| crystal | space group | case | functional | remark | result | measured |
|---|---|---|---|---|---|---|
| monoclinic Sr2CoB2O6 | C2/m, No. 12 | La-for-Sr substitution (LaSr), 1 out of 6 | r2SCAN+rVV10 | not the ground state | calculated maximum bandgap in the neighbourhood of the Fermi energy 1.315 eV; calculated occupied-unoccupied gap 0.000 eV | undoped Sr2CoB2O6 (C2/m): band gap = 3.5 eV (powder, UV-vis diffuse reflectance) |
| IrPtGe2 | P21/m | (010) surface, 3.7 Å film | v2-sregTM | - | work function Φ 4.85 eV | - |